Q: What does r2SCAN meta-GGA give for AuCa2P2Pt (space group P-6m2)?
A: The N(E) within ~0.2 eV of EF is 0.236 states/eV per atom.

Task: estimate the DFT (PBEsol) result for BaPdSi2Sn (space group I4mm).
Answer: ρλ figure of merit for basal-plane transport 13.31 10⁻¹⁶ Ω m², ρλ figure of merit for c-axis transport 24.77 10⁻¹⁶ Ω m², Poisson's ratio (Voigt–Reuss–Hill average) 0.282, longitudinal wave velocity of the polycrystalline aggregate 4.596 km s⁻¹, S-wave velocity of the polycrystalline material 2.533 km s⁻¹ and elastic Debye temperature θD 301.0 K

Task: estimate the WC result for CuNi (space group Pm-3m).
Answer: average volume per atom 10.9 Å^3/atom

When unstrained In2O3 (Ia-3) is measured, the electronic permittivity is 3.95 and the refractive index is 1.95 (at 1250 nm).
Task: estimate the DFT (PBEsol) result for bixbyite indium oxide (space group Ia-3) (biaxial ε∥ = -1.2%, (001) plane) (remark: doubtful).
Answer: average high-frequency dielectric constant 4.859 and long-wavelength refractive index n∞ averaged over polarisation directions 2.204

Q: What does PET-MAD-S 1.6 (machine-learned potential) give for ZrAl3-type InPd3 (space group I4/mmm) (biaxially strained by +2% in the (100) plane, cell otherwise fixed)?
A: The wavenumber of the lowest-lying optical phonon at the Brillouin zone centre (negative if imaginary) is 79.43 cm-1.

In the lab, Ag2HgI4 (P-42m) shows a volume of 36.41 Å³/atom (diffraction).
Task: estimate the PET-MAD-S 1.6 (machine-learned potential) result for Ag2HgI4 (space group P-42m).
Answer: average volume per atom 38.2 Å^3/atom

Q: What does SCAN give for Ge2Si3Sn5 (space group Imm2) (remark: doubtful: it includes the strain energy of another functional's geometry)?
A: The ΔEf is 0.14 eV per atom.

Q: What does r2SCAN meta-GGA give for Cd3PbSn2S6 (space group Pm) (remark: doubtful: the cell and its end members may not have kept one structure)?
A: The mixing energy relative to Pb2SnS3 and Cd2SnS3 in the Pmmn structure is 4.203 meV per atom.

Task: estimate the HSE06 hybrid DFT result for Ca2CdO3 (space group Immm).
Answer: calculated smallest valence-to-conduction band gap at the same k-point 2.308 eV

Task: estimate the r2SCAN+SOC result for Al2CuMo (space group P4/mmm).
Answer: N(E) within ~0.2 eV of EF 0.330 states/eV per atom, largest local magnetic moment (spin contribution) 0.584 Bohr magnetons and maximum absolute m_orb over all atomic sites 0.012 Bohr magnetons

Task: estimate the r2SCAN+rVV10 result for HfZrMoTe6 (space group P3m1).
Answer: calculated Eg 0.00 eV

Task: estimate the DFT (PBEsol) result for MgAg6Al (space group P-6m2).
Answer: ΔEf -0.13 eV per atom